Calculated properties

[r2SCAN+SOC] trigonal ordered GaP₀.₅As₀.₅(11-20) (P3m1, no. 156), 3.9 Å thick film (remark: doubtful: it includes the strain energy of another functional's geometry): surface formation energy = 0.58 J/m2
[PET-OMat-S (machine-learned potential)] cubic Al₂CoIr(110) (Fm-3m, no. 225), 4.1 Å thick film: surface formation energy = 2.03 J/m2
[HSE06@PBE] GaAl2P3 (Imm2), (010) surface, 17.4 Å film: electron affinity = 4.17 eV
[GGA-PBE] tetragonal IrSnO₄(110) (I4₁md, no. 109), 4.6 Å thick film (remark: doubtful: it includes the strain energy of another functional's geometry): surface formation energy = 1.24 J/m2
[PET-MAD-S 1.6 (machine-learned potential)] γ-AlTi(110) (P4/mmm, no. 123), 12.0 Å thick film: surface formation energy = 1.90 J/m2
[vdW-DF] CdTe (remark: doubtful: it includes the strain energy of another functional's geometry): ΔEf = -0.40 eV atom⁻¹; vs experimental value: formation enthalpy = -24.33 kcal/mol (ZnS type, 298 K)
[GGA-PBEsol] tetragonal NiBaS₂ (P4/nmm, no. 129), Al substituting for Ni, doped with 12.5% aluminum: near-Fermi-level density of states (DOS, window half-width ≈ 0.4 eV) = 0.519 states/eV per atom, DOS spin polarization near EF = -3.83 %, net spin magnetisation per cell = 1.282 μ_B, max. atomic spin moment ms = 0.243 μ_B
[GGA-PBEsol] zinc blende BiGa(110) (F-43m, no. 216), 11.2 Å thick film (remark: doubtful): near-Fermi-level density of states (DOS, window half-width ≈ 0.2 eV) = 0.053 states/eV per atom
[PBE+D3(BJ)] rhombohedral ScSbSe₂Te (R3m, no. 160), 2D slab, 1 monolayer (remark: doubtful): electron affinity = 4.97 eV
[GGA-PBE] MoGe2 (Pnma), (001) surface, 17.1 Å film: E_vac − EF = 3.91 eV
[GGA-PBE] orthorhombic SiO₂(010) (Pna2₁, no. 33), 10.7 Å thick film: valence band maximum below the vacuum level = 8.06 eV; vs experimental value: SiO2 (amorphous): ionisation energy = 9.4 eV
[r2SCAN+rVV10] WMoSe2Te2 (P-6m2), neutral Li interstitial, 24-atom cell, from the pure elements (remark: doubtful: it includes the strain energy of another functional's geometry): defect formation energy = -0.20 eV
[GGA-PBEsol] cubic InN(110), 10.6 Å thick film: mean nearest-neighbor separation = 2.120 Å, geometric slab thickness excluding atomic radii = 8.931 Å, minimum atomic pair distance r_min = 2.061 Å
[GGA-PBE] MnFeCo (Fmm2), (100) surface, 6.8 Å film: surface formation energy = 2.54 J/m2
[GFN1-xTB (tight binding)] GaAl5AsP5 (Pmm2): K0 = 69 GPa
[r2SCAN meta-GGA] CeIr3 (R-3m): crystallographic density Dx = 16.68 g/cm³, mean nearest-neighbor separation = 2.749 Å, a = 5.296 Å, c-axis lattice parameter = 26.45 Å, average distance between Ce and its 16 nearest neighbours = 3.245 Å; vs experimental value: a = 5.29, c = 26.22 Å (diffraction)
[PBE+D3(BJ)] monoclinic AlInS₃ (Cm, no. 8): a = 6.305 Å, b-axis lattice constant = 3.666 Å, c-axis lattice parameter = 8.919 Å, crystallographic density Dx = 3.834 g/cm³, mean nearest-neighbor separation = 2.396 Å, β (conventional cell) = 90.30 deg
[GGA-PBE] Ag2Se (Cmcm), (010) surface, 3.9 Å film: electron affinity = 3.66 eV
[DFT-LDA] trigonal ordered Sn₀.₂₅Si₀.₇₅(11-20) (P3m1, no. 156), film thickness: 12.2 Å, termination: H: calculated minimum direct energy gap = 1.215 eV
[GGA-PBEsol] B1 ScP(110), 7.4 Å thick film: mean nearest-neighbor separation = 2.552 Å, geometric slab thickness excluding atomic radii = 5.760 Å, minimum atomic pair distance r_min = 2.505 Å
[GGA-PBE] rhombohedral ordered Mg₀.₄Zn₀.₆O (R3m, no. 160): ΔEf = -1.91 eV atom⁻¹
[EAM (force field)] cubic Au(110) (Im-3m, no. 229), 11.5 Å thick film: surface formation energy = 1.21 J/m2; vs experimental value: Au (fcc, Fm-3m): mean surface energy = 1.4 J/m²
[r2SCAN meta-GGA] trigonal GaIn₂Sb₃(11-20) (P3m1, no. 156), 9.0 Å thick film: electron affinity = 3.87 eV
[PET-OMat-S (machine-learned potential)] trigonal GaInNSb (P3m1, no. 156): ΔEf = 0.12 eV atom⁻¹